First-principles data

[DFT (LDA)] C1 N1 V8 (P4/mmm), at a pressure of 9 GPa: calculated energy band gap = 0.0 eV
[PW91] fcc Co, ε_[111] = +1.5%, uniaxial: calculated energy band gap = 0.0 eV; vs experiment: unstrained Co (A1, Fm-3m): band gap = 0 eV (metallic, no gap)
[DFT (LDA)] cubic InP (F-43m), ε_biax = -1.5% in the (001) plane: calculated energy band gap = 0.2 eV; vs experiment: unstrained InP (sphalerite, F-43m): band gap = 1.35 eV (at Γ)
[hybrid DFT (HSE06)] In5GaAs6 (Cm): calculated energy band gap = 0.4 eV
[HSE06@PBE] As1 Ga3 P2 (Imm2): calculated energy band gap = 2.1 eV
[PBE0@PBE] Ge1 N8 Si5 (Pm), +3% biaxial strain parallel to (001), zero out-of-plane strain: calculated energy band gap = 5.5 eV
[DFT (PBE)] B1 Co1 Pd1 (Fmmm), in the CoNiB lattice: density of states N(E) averaged over approximately EF ± 0.2 eV = 0.604 states/eV per atom, spin polarization around the Fermi energy = -12.84 %, maximum site-projected spin moment = 0.444 μB
[vdW-DF-C09] Sr2HfZrN4 (C2/m), +1.5% uniaxial strain along [100]: volume = 14 Å3/atom
[DFT (PBE)] sulvanite-type Cu3NbS4 (P-43m): volume = 21 Å3/atom; vs experiment: volume = 20.80 Å³/atom (294 K, diffraction)
[MACE-MPA-0+D3(BJ) (machine-learned potential)] Cl8 Hf1 Zr1 (P2): lowest q = 0 optical phonon frequency ν_opt (minus sign if imaginary) = 39.36 cm⁻¹
[DFT (PBE)] B1 W2 (I4/mcm): cell length a = 5.582 angstrom, c lattice constant = 4.787 angstrom, mass per unit volume = 16.86 g/cm^3, average nearest-neighbor distance ⟨dNN⟩ = 2.393 angstrom, smallest first-neighbour distance of boron = 2.393 angstrom, first-shell B bond distance (max.) = 2.393 angstrom; vs experiment: a = 5.6, c = 4.7 Å (tetragonal), density = 17.09 g/cm³ (tetragonal, theoretical (X-ray) density)
[PW91] VGe2 (Pnma): calculated energy band gap = 0.0 eV
[DFT (PBE)] Hf1 Mo1 P2 (P-3m1), ε_[11-20] = +1.2%, uniaxial: cell length a = 3.321 angstrom, c lattice constant = 6.730 angstrom, mass per unit volume = 8.627 g/cm^3, average nearest-neighbor distance ⟨dNN⟩ = 2.522 angstrom, smallest first-neighbour distance of molybdenum = 2.489 angstrom, first-shell Mo bond distance (max.) = 2.494 angstrom
[DFT (r2SCAN)] As1 Si1 V6 (Pm-3), ε_[001] = -1%, uniaxial: mass per unit volume = 6.573 g/cm^3, average nearest-neighbor distance ⟨dNN⟩ = 2.378 angstrom, smallest first-neighbour distance of silicon = 2.600 angstrom, first-shell Si bond distance (max.) = 2.621 angstrom, average transverse strain = 0.276 %
[PBE+U] Al1 Co1 F6 Na1 (P321): net magnetic moment μ = 0.3 μB/atom
[AM05] zinc-blende SiGe: calculated lowest direct bandgap = 1.578 eV
[DFT (LDA)] B1 In2 Sb3 (I-4m2): ΔEf = 0.3 eV per atom
[MACE-MPA-0 (machine-learned potential)] Bi1 Fe2 O6 Sc1 (R3), ε_biax = -1.5% in the (0001) plane: volume = 12 Å3/atom
[DFT (PBEsol)] As1 Ce1 Ir1 (P63/mmc), in the CeNiAs lattice: average nearest-neighbor distance ⟨dNN⟩ = 2.573 angstrom, average nearest-neighbor distance at the 3-coordinate Ir site = 2.334 angstrom
[MACE-MPA-0 (machine-learned potential)] Co3GeSi4 (R3) (remark: doubtful: it relaxed to a cell whose proportions differ from the given one's by over 8%): volume = 12 Å3/atom
[PET-OMAD-S+D3(BJ) (machine-learned potential)] Sb2 Se3 (C2/m): volume = 24 Å3/atom; vs experiment: Sb2 Se3 (Pnma): volume = 27.09 Å³/atom (diffraction)
[PBE+D3(BJ)] zinc-blende GaSb (F-43m): Vickers hardness (empirical model) = 4.592 GPa, polycrystalline longitudinal sound velocity = 4.071 km s⁻¹, polycrystalline transverse sound velocity = 2.345 km s⁻¹, Debye temperature from elastic constants = 253.1 K; vs experiment: Knoop hardness = 4.4 GPa, longitudinal speed of sound = 4.26 km/s (298 K), transverse speed of sound = 2.52 km/s, Debye temperature = 265 K
[DFT (r2SCAN)] Si2 Ti1 Zr1 (Pmn21), ε_[010] = -1.5%, uniaxial: first-shell Ti bond distance (max.) = 2.765 angstrom, average transverse strain = 0.407 %
[MACE-MPA-0+D3(BJ) (machine-learned potential)] Cs2 F4 Hg1 (I4/mmm), ε_biax = -3% in the (001) plane: ΔE vs. the undeformed cell = 7.579 meV per atom, average of the two in-plane principal stresses (tension taken as positive) = -1.865 GPa
[DFT (PBE)] Ba2LaTaO6 (R-3): ΔEf = -3.1 eV per atom
[rev-vdW-DF2] C1 Ge1 Hf1 Sn1 (R3m): mass per unit volume = 7.591 g/cm^3, average nearest-neighbor distance ⟨dNN⟩ = 2.320 angstrom, cell length a = 3.720 angstrom, c lattice constant = 20.91 angstrom, average nearest-neighbor distance at the 3-coordinate Hf site = 2.209 angstrom
[PBE+U] Co4 Mn3 Na1 O12 (Im-3): maximum site-projected spin moment = 3.920 μB
[DFT (r2SCAN)] As1 Ga1 In1 P1 (R3m): volume = 24 Å3/atom
[DFT (LDA)] F3 Mg1 N3 Pt3 (Pm), ε_biax = -3% in the (001) plane: density of states N(E) averaged over approximately EF ± 0.2 eV = 0.310 states/eV per atom, ΔE vs. the undeformed cell = 25.27 meV per atom, average of the two in-plane principal stresses (tension taken as positive) = -8.793 GPa
[DFT (r2SCAN)] Hg2 S1 Se1 (P-4m2): calculated energy band gap = 0.0 eV
[DFT (r2SCAN)] SrCa2Ni3O6 (Cmmm): net magnetic moment μ = 0.2 μB/atom
[MACE-MPA-0 (machine-learned potential)] Al1 Cu1 (P4/mmm), +2.25% biaxial strain parallel to (001), zero out-of-plane strain (remark: without LO-TO splitting): maximum zone-center phonon frequency (no LO-TO splitting) = 207 cm⁻¹